According to HSE06, In3GaAl2N6 [P3m1] has a calculated minimum vertical band gap of 1.611 eV.
At the HISS level, Cd3Zn3S2Te4 [No. 156] shows a calculated minimum vertical band gap of 1.259 eV.
At the HSE06 level, In5P3AsSb [No. 8] (+2.25% (001) biaxial strain) shows a calculated minimum vertical band gap of 0.536 eV.
According to DD-RSH-CAM, magnesium aluminium oxide spinel [No. 227] has a calculated minimum vertical band gap of 9.452 eV.
At the PBEsol level, wurtzite cadmium(II) selenide shows a calculated minimum vertical band gap of 0.531 eV. Measurements on it find a band gap of 1.7 eV (300 K).
At the HSE06 level, anatase hafnium(IV) oxide (+1% [001] uniaxial strain) shows a calculated minimum vertical band gap of 6.418 eV. When unstrained HfO2 (monoclinic, P21/c) is measured, the smallest direct gap is 5.61 eV (powder, 300 K, diffuse reflectance).
At the LDA level, Ag2ScGaSSe3 [No. 1] shows a calculated minimum vertical band gap of 1.442 eV.
According to HSE06+D3, CdI2-type hafnium(IV) selenide (+0.8% [1-100] uniaxial strain) has a calculated minimum vertical band gap of 2.178 eV, an energy relative to the unstrained structure of 0.532 meV atom⁻¹ and a uniaxial tensile stress (negative in compression) of 0.902 GPa. In the lab, unstrained HfSe2 (1T, P-3m1) shows a smallest direct gap of 2.02 eV (reflectivity).
According to PBEsol, AgNO3 (lunar caustic) [No. 167] (+3% shear deformation between [0001] and [11-20]) has a calculated minimum vertical band gap of 1.687 eV.
At the r2SCAN+rVV10+SOC level, RuAsSe [No. 14] (fixed FeAsSe cell) shows a calculated minimum vertical band gap of 1.240 eV.
At the LDA level, MgGa2SiAs4 [No. 121] shows a calculated minimum vertical band gap of 0.685 eV.
According to PBEsol, SrSc2ZrO6 [P-3m1] has a calculated minimum vertical band gap of 3.271 eV.